NbTaO₅ (space group P2/m, no. 10), (010) biaxial strain, ε = -1.5% | HSE06@PBE (remark: doubtful: the step to a band edge, which was taken from another method's bands, may not hold here) | calculated energy gap: 3.68 eV
ordered Na₀.₅Li₀.₅CuSe (space group P4mm, no. 99) | HSE06 hybrid DFT | calculated energy gap: 1.53 eV
Sn₇In₅ (space group I4mm, no. 107) | GGA-PBE | formation energy: 0.10 eV per atom
ordered Cd₀.₅Zn₀.₅SiS₃ (space group R3, no. 146) | GGA-PBEsol | formation energy: -0.59 eV per atom
InTlTe₅ (space group I4̄, no. 82), ordering with I4̄ symmetry, 33% of pairs unlike | GGA-PBEsol | energy measured from that of the I4̄ ordering with an unlike-pair fraction of 100%: -1.425 meV per atom
TaFeO₄ (space group F222, no. 22) | mBJ | total magnetic moment per atom: 0.00 μ_B/atom
HfZrN2 (space group P4/mmm), -2% uniaxial strain along [100] | GGA-PBEsol | average DOS within approximately ±0.2 eV of the Fermi level: 0.299 states/eV per atom | mean Fermi velocity ⟨v_F⟩: 10.28 10⁵ m/s | elastic strain energy: 5.294 meV per atom | stress along the uniaxial loading direction (positive for tension): -7.473 GPa
Cd₆S₂Se₃Te (space group P31m, no. 157), ε_[0001] = +2.4%, uniaxial | MACE-MPA-0 (machine-learned potential) | volume per atom: 30.1 Å^3/atom
CaF2-type CoSi₂ | r2SCAN meta-GGA | volume per atom: 12.6 Å^3/atom [expt.: volume = 12.87 Å³/atom (diffraction)]
BeS₃ (space group P4̄2₁m, no. 113) | GGA-PBEsol | wavenumber of the lowest-lying optical phonon at the Brillouin zone centre (negative if imaginary): 99.04 cm⁻¹ | relative permittivity ε_r (electronic contribution, averaged over directions): 8.472 | directionally averaged long-wavelength refractive index: 2.911
L10 PdPt (space group P4/mmm, no. 123), (001) biaxial strain, ε = +1.5% | GGA-PBE | wavenumber of the lowest-lying optical phonon at the Brillouin zone centre (negative if imaginary): 144.0 cm⁻¹
Zn₃CaO₄ (space group Amm2, no. 38) | RPBE | effective mass of electrons: 0.23 m_0
Zr₂HfCo₆Si₆ (space group C2/m, no. 12), (001) biaxial strain, ε = -0.8% | GGA-PBEsol | volume per atom: 12.9 Å^3/atom
PbCdO₂ (space group P4/nmm, no. 129) | DFT-LDA | effective mass of electrons: 0.48 m_0
AuNi₄Co₂Fe (space group Pmm2, no. 25) | GGA-PBEsol | mass per unit volume: 11.09 g/cm³ | nearest-neighbor distance averaged over all atoms: 2.465 angstrom | length of lattice vector a: 3.580 angstrom | length of lattice vector b: 3.601 angstrom | c: 7.030 angstrom | average nearest-neighbor distance at the 12-coordinate Au site: 2.566 angstrom
MoCu₂Na₂O₆ (space group C2, no. 5) | PET-OMat-S (machine-learned potential) | volume per atom: 12.7 Å^3/atom
ordered AgTa₀.₅Nb₀.₅O₃ (space group R3, no. 146) | DFT-LDA | formation energy: -2.36 eV per atom
AlGaInN₃ (space group P3m1, no. 156), (0001) biaxial strain, ε = -2.25% | GGA-PBE | calculated minimum direct energy gap: 0.673 eV
BiSb3Se2Te4 (space group Cm), +1.5% uniaxial strain along [010] | rev-vdW-DF2 | volume per atom: 32.5 Å^3/atom
Fe3CoPt4 (space group C2/m) | r2SCAN meta-GGA (remark: doubtful: it includes the strain energy of another functional's geometry) | formation energy: -0.32 eV per atom
NiCoSi₄ (space group P4/mmm, no. 123) | GGA-PBE | average DOS within approximately ±0.2 eV of the Fermi level: 0.182 states/eV per atom
ordered MgS₀.₅Se₀.₃₇₅Te₀.₁₂₅ (space group P3m1, no. 156) | PBEsol+D3 | calculated energy gap: 1.17 eV
Pt₂Pb₃S₄Se (space group Cm, no. 8) | GGA-PBEsol | volume per atom: 22.6 Å^3/atom
Ag₂Au₅ (space group R3̄m, no. 166) | EAM (force field) | volume per atom: 16.9 Å^3/atom